Computed values

r2SCAN meta-GGA run on hexagonal Sc5Ge3 (#193) finished: total magnetic moment per atom = 0.0 μB/atom
r2SCAN+U run on triclinic NiV11O18 (#1) finished: calculated density = 4.98 g/cm³, energy above the lowest-energy combination of other phases = 15 meV atom⁻¹, electronic density of states at the Fermi level N(EF) = 0.23 per eV per atom
DFT (PBEsol) run on Co2ZnSi (P4/mmm), (001) surface, no spin finished: surface energy = 2.2 J m-2
HSE06 hybrid DFT run on tetradymite-type Bi2Te2Se (R-3m) finished: calculated Eg = 0.7 eV [observed: band gap = 0.28 eV (kawazulite, rhombohedral tetradymite-type, 295 K, infrared transmission)]
r2SCAN+rVV10 run on orthorhombic MgZn2S3 (#36) finished: volume = 20 Å³/atom
Boltzmann equation in the hybrid HSE06 run on orthorhombic LaZn3As3 (#62) finished: coherence fraction κC/κL at 300 K (HSE06, BTE) = 14.00 %, lattice thermal conductivity anisotropy ratio κ_max/κ_min at 300 K (BTE, HSE06) = 2.20, LTC in the most thermally resistive direction at 300 K from the phonon Boltzmann equation at the HSE06 level = 1.18 W m-1 K-1, average phonon broadening relative to mode frequency at 300 K from the BTE with the HSE06 hybrid functional = 2.80 %, direction-averaged lattice thermal conductivity κ_lat at 300 K from the HSE06 phonon BTE = 1.75 W m-1 K-1, average lattice thermal conductivity at 300 K for a grain size of 20 nm (HSE06) = 0.920 W m-1 K-1
HSE06 hybrid DFT run on BiInO4 (P2/c), carriers: electrons (remark: or more) finished: minimum vertical separation between the two lowest conduction bands near the CBM (HSE06) = 3 eV
Boltzmann equation in the hybrid HSE06, with Al's mass set to 93 run on monoclinic AlNbO4, temperature: 300, grain: 20, mass of: Al, mass: 93.0 finished: average lattice thermal conductivity at 300 K for a grain size of 20 nm (BTE, HSE06, atomic mass of one element changed) = 4.87 W m-1 K-1
HSE06+D3 run on tetragonal Ag2CdSiTe4 (#121) finished: total magnetic moment per atom = 0.0 μB/atom
r2SCAN, from the Fermi surface run on orthorhombic YAl (#63) finished: average unscreened plasma frequency = 3.23 eV
the bands' velocities (r2SCAN, with PBEsol's spin-orbit correction) run on SrAu2Ga2 (P4/nmm) finished: plasma energy ħω_p (r2SCAN) = 4.84 eV
DD-RSH-CAM with spin-orbit coupling run on Zn2SiO4-II finished: calculated smallest vertical gap relative to the band gap Eg, both from DD-RSH-CAM = 0.03 eV
r2SCAN0 run on tetragonal ordered Sr0.5Ca0.5O (#123) finished: calculated Eg^dir = 6.02 eV, calculated density = 4.30 g/cm³, energy above the lowest-energy combination of other phases = 55 meV atom⁻¹
MPB, on r2SCAN+rVV10 with the gap of HSE06 run on wolframite-type ZnWO4 finished: shortest wavelength with anomalous dispersion in a waveguide = 605 nm
r2SCAN meta-GGA run on monoclinic Ca2Mg2As2O (#12), (111) face finished: surface energy = 0.5 J m-2
r2SCAN meta-GGA run on rhombohedral VFe6Ge (#160) finished: heat of formation = -0.1 eV/atom
r2SCAN meta-GGA run on trigonal Ba3FeTa2O9 (#164) finished: rigidity modulus = 66 GPa, E = 172 GPa
HSE06 hybrid DFT run on ordered inverse spinel Zn2TiO4 finished: calculated Eg = 4.2 eV [observed: Zn2TiO4 (cubic inverse spinel, Fd-3m): optical gap = 3.44 eV (direct Tauc plot, phase assigned within multiphase powder, diffuse reflectance Tauc plot)]
Eliashberg theory (on r2SCAN's linear response, with PBEsol's spin-orbit correction) run on trigonal YHf2N3 (#164) finished: Sommerfeld constant from r2SCAN with any spin-orbit coupling correction included = 5.65 mJ/(mol K²), anisotropic Eliashberg Tc (r2SCAN, with any spin-orbit correction) = 4.9 K, λep = 0.60, isotropic Eliashberg Tc = 4.7 K, superconducting gap variation across the Fermi surface (r2SCAN, SOC-corrected where applicable) = 42 %, clean-limit London penetration depth (r2SCAN, with any spin-orbit correction) = 37 nm
r2SCAN meta-GGA run on orthorhombic La3OsSi2 (#62) finished: bulk modulus = 59 GPa
r2SCAN meta-GGA run on orthorhombic Ag6ZnIn2 (#63) finished: total magnetic moment per atom = 0.0 μB/atom
r2SCAN meta-GGA run on tetragonal SrRuO4 (#88) finished: calculated density = 4.80 g/cm³, energy above the lowest-energy combination of other phases = -2 meV atom⁻¹, crystal binding energy relative to isolated atoms = 5.05 eV/atom
r2SCAN meta-GGA run on Zr4RuPd (P4/mmm) finished: signed spin polarisation of the current (majority +, minority −) = 0.00 %, ωp,min over all directions = 3.08 eV, largest plasma energy ħω_p along any direction = 4.45 eV, resistivity–mean free path product = 12.8 10⁻¹⁶ Ω m², best-axis ρλ product = 10.6 10⁻¹⁶ Ω m², highest ρλ among the transport axes = 21.7 10⁻¹⁶ Ω m²
HSE06 hybrid DFT run on rhombohedral CuScTe2 (#160) finished: κ_lat (a axis, 300 K, HSE06 BTE) = 4.04 W m-1 K-1, lattice thermal conductivity κb at 300 K from HSE06 BTE calculations = 4.04 W m-1 K-1, HSE06 lattice thermal conductivity κ_lat in the c direction at 300 K from the phonon Boltzmann equation = 3.02 W m-1 K-1, phonon mean-free-path at a normalised accumulated thermal conductivity of 0.5 at 300 K (Peierls–Boltzmann equation, HSE06) = 49.3 nm, Tr(κL)/3 of the isotope-pure crystal at 300 K from the phonon Boltzmann equation with HSE06 = 3.73 W m-1 K-1, 4-phonon scattering normalised by total scattering for heat-transporting modes at 300 K (phonon Boltzmann equation, HSE06 hybrid DFT) = 9.0 %
HSE06 hybrid DFT run on monoclinic Rb2GeS3 (#12) finished: total magnetic moment per atom = 0.0 μB/atom
perturbation theory (r2SCAN) run on tetragonal GeS2 (#122) finished: ion-clamped dielectric constant passed to AMSET = 5.3
r2SCAN with the gap of HSE06, with independent particles run on tetragonal Pb2ZrTiO6 (#107) finished: optical constant k of the film at 633 nm = 0.00, optical constant n of the film at a wavelength of 633 nm = 2.45
Meep, on r2SCAN run on orthorhombic Ba6Ga3O (#36) finished: extinction ratio of the wire grid at 248 nm = 11.8 dB, optical transmission through the wire-grid polarizer (WGP) at 248 nm = 36 %
r2SCAN meta-GGA run on Ag4Ga (I4/m) finished: bulk modulus = 98 GPa
r2SCAN+rVV10 run on 2H-LiNbSe2 (P63/mmc), (0001) surface (remark: may be polar) finished: surface energy = 1.2 J m-2
G0W0 with the Bethe-Salpeter equation (from r2SCAN) run on monoclinic Rb2TeO4 (#14) finished: calculated Eg^opt (G0W0+BSE) = 3.92 eV, lowest direct exciton energy (G0W0+BSE) = 3.92 eV, lowest singlet exciton binding energy based on G0W0 quasiparticle energies = 1.16 eV
r2SCAN meta-GGA run on monoclinic Sc2V3O8 (#12), (31-1) face finished: ionization potential (IP) = 4.4 eV